Mg2In5Ga (P4/mmm) / DFT-PBE / density 5.86 g/cm^3 / decomposition energy ΔEd (compound minus competing phases) 29 meV/atom / atomisation energy per atom 2.18 eV atom⁻¹ / DOS(EF) 0.44 per eV per atom
strontium yttrium niobate (#225) / DFT (r2SCAN) / formation enthalpy -3.32 eV atom⁻¹
thallium copper sulfide (Tl3Cu8S7) (#25) / DFT (r2SCAN) / formation enthalpy -0.31 eV atom⁻¹
ytterbium aluminum silicide (YbAl2Si2) (#164) / DFT (r2SCAN) / computed bandgap 0.00 eV
K3Na2LiTeO6 (Cc) / r2SCANh / average volume per atom 14.2 Å3/atom; vs lab value: volume 14.36 Å³/atom (diffraction)
Ti-Ni compound Ti3Ni (#223) / DFT-PBE / formation enthalpy -0.20 eV atom⁻¹
NaNO2 (Imm2) / DFT (r2SCAN) / electronic dielectric permittivity εel (r2SCAN meta-GGA) 2.14
La-Zr-Sn compound LaZrSn (#139) / DFT (r2SCAN) / largest atomic magnetic moment 0.71 Bohr magnetons / magnetization 0.24 T / abs(P(EF)) 23 % / magnetic energy difference ΔE = E_other − EFM (lowest-energy other order) 64 meV per magnetic atom
barium silver iron oxide (BaAgFe4O8) (#12) / r2SCAN+U / computed bandgap 0.61 eV
lanthanum lutetium chloride (La2LuCl9) (#173) / DD-r2SCANH with spin-orbit coupling / minimum direct energy gap less the fundamental gap with the dielectric-dependent hybrid DD-r²SCANH 0.05 eV
lanthanum selenide (La7Se8) (#225) / DFT (r2SCAN) / average volume per atom 30.2 Å3/atom
Ba2O6SbTl (#225) / PBEsol, harmonic / lowest non-acoustic phonon frequency at Γ using the PBEsol functional (negative values denote imaginary modes) -138 cm-1 / GGA-PBEsol frequency of the top Gamma-point phonon excluding the LO shift 714 cm-1 / lowest cell-doubling zone-boundary phonon frequency from PBEsol (imaginary frequencies given as negative) -116 cm-1 / PBEsol frequency of the most unstable phonon mode (negative, or 0 if no mode is unstable) -138 cm-1 / highest phonon frequency calculated with PBEsol 722 cm-1 / PBEsol phonon frequency of the octahedral tilting mode (imaginary shown as negative) -138 cm-1